Calculated properties

Q: What does DFT (PBE) give for hexagonal elemental lithium (Li) (P6/mmm, no. 191)?
A: The volume is 20.3 Å³/atom.
Measurements on Li (Im-3m) find a volume of 21.61 Å³/atom (293 K, diffraction).

Q: What does DFT (r2SCAN) give for Li4Ni5O10 (C2/m)?
A: The volume is 8.7 Å³/atom.

Task: estimate the DFT (r2SCAN) result for rhombohedral CaMnF$_{6}$ (R-3, no. 148).
Answer: volume 13.8 Å³/atom

Task: estimate the DFT (r2SCAN) result for orthorhombic barium chlorate (Ba(ClO$_{3}$)$_{2}$) (Fdd2, no. 43).
Answer: volume 17.0 Å³/atom

Q: What does r2SCAN+U give for rhombohedral OsVF$_{6}$ (R-3, no. 148)?
A: The volume is 12.9 Å³/atom.

Q: What does r2SCAN+rVV10 give for orthorhombic K$_{2}$CdIn$_{2}$Bi$_{4}$ (Cmce, no. 64)?
A: The volume is 31.5 Å³/atom.

Task: estimate the DFT (r2SCAN) result for tetragonal AgHgF$_{4}$ (P4/mbm, no. 127).
Answer: volume 14.0 Å³/atom

Task: estimate the DFT (r2SCAN) result for orthorhombic CsHoCdTe$_{3}$ (Cmcm, no. 63).
Answer: volume 38.1 Å³/atom
Measurements on it find a volume of 36.72 Å³/atom (293 K, diffraction).

Q: What does r2SCAN+U give for monoclinic NaMnF$_{5}$ (C2/m, no. 12)?
A: The volume is 13.5 Å³/atom.

Task: estimate the DFT (r2SCAN) result for NbNiPd (Imm2).
Answer: volume 14.3 Å³/atom

Task: estimate the DFT (r2SCAN) result for AlAs2LiSr (P2/m).
Answer: volume 22.8 Å³/atom

Task: estimate the DFT (r2SCAN) result for monoclinic CrVO$_{3}$(OH) (Pm, no. 6).
Answer: volume 8.8 Å³/atom

Q: What does r2SCAN+U give for orthorhombic AgVF$_{7}$ (Cccm, no. 66)?
A: The volume is 15.5 Å³/atom.

Task: estimate the DFT (r2SCAN) result for orthorhombic W$_{2}$Co$_{2}$SiP (Cmcm, no. 63).
Answer: volume 11.8 Å³/atom

Task: estimate the hybrid DFT (HSE06) result for triclinic strontium tantalum oxynitride (SrTaO$_{2}$N) (P-1, no. 2).
Answer: volume 14.3 Å³/atom

Q: What does r2SCAN+rVV10 give for LiBeN (Pmn21)?
A: The volume is 8.1 Å³/atom.
Measurements on LiBeN (P21/c) find a volume of 8.58 Å³/atom (diffraction).

Task: estimate the DFT (PBE) result for defect pyrochlore potassium metatantalate.
Answer: volume 15.2 Å³/atom
Experimentally, KTaO3 (Pm-3m) has a volume of 12.69 Å³/atom (298 K, diffraction).

Task: estimate the r2SCAN+U+rVV10 result for monoclinic ZnMoCl$_{4}$ (C2/c, no. 15).
Answer: volume 25.0 Å³/atom

Q: What does r2SCAN+D4 give for chalcopyrite silver aluminium diselenide?
A: The volume is 24.3 Å³/atom.
When it is measured, the volume is 23.83 Å³/atom (diffraction).

Task: estimate the r2SCAN+rVV10 result for monoclinic CaAgI$_{3}$ (C2/m, no. 12).
Answer: volume 37.2 Å³/atom

Task: estimate the r2SCAN+rVV10 result for orthorhombic La$_{4}$C$_{2}$IBr$_{4}$ (Immm, no. 71).
Answer: volume 28.4 Å³/atom

Q: What does r2SCAN+rVV10 give for monoclinic Cs$_{2}$Sn$_{2}$Se$_{2}$S$_{3}$ (C2/c, no. 15)?
A: The volume is 31.2 Å³/atom.

Q: What does r2SCAN+U give for orthorhombic Tl$_{7}$Ni$_{2}$F$_{11}$ (Imm2, no. 44)?
A: The volume is 18.5 Å³/atom.

Q: What does DFT (PBE) give for Ruddlesden–Popper Sr$_{3}$V$_{2}$O$_{7}$?
A: The volume is 12.6 Å³/atom.

Task: estimate the r2SCAN+rVV10 result for orthorhombic CsZnAs (Cmcm, no. 63).
Answer: volume 35.9 Å³/atom

Q: What does DFT (r2SCAN) give for hexagonal InTi$_{6}$S$_{8}$ (P-6, no. 174)?
A: The volume is 17.7 Å³/atom.

Task: estimate the DFT (r2SCAN) result for monoclinic Sr$_{2}$CaTeO$_{6}$ (P2$_{1}$/c, no. 14).
Answer: volume 13.9 Å³/atom
As measured, it has a volume of 13.91 Å³/atom (diffraction).

Q: What does DFT (r2SCAN) give for tetragonal KNaSO$_{4}$ (I-4, no. 82)?
A: The volume is 15.9 Å³/atom.
Experimentally, KNaSO4 (P3m1) has a volume of 13.96 Å³/atom (diffraction).

Q: What does DFT (r2SCAN) give for rhombohedral Cm$_{2}$SeF$_{4}$ (R-3m, no. 166)?
A: The volume is 15.7 Å³/atom.

Q: What does r2SCAN+rVV10 give for rhombohedral LiZr$_{3}$Te$_{6}$ (R-3, no. 148)?
A: The volume is 28.7 Å³/atom.

Q: What does r2SCAN+U give for rhombohedral K$_{2}$MnVCl$_{6}$ (R-3, no. 148)?
A: The volume is 24.7 Å³/atom.

Task: estimate the hybrid DFT (HSE06) result for K2NiF4-type calcium orthosilicate.
Answer: volume 10.6 Å³/atom
In the lab, Ca2SiO4 (P21/c) shows a volume of 12.32 Å³/atom (diffraction).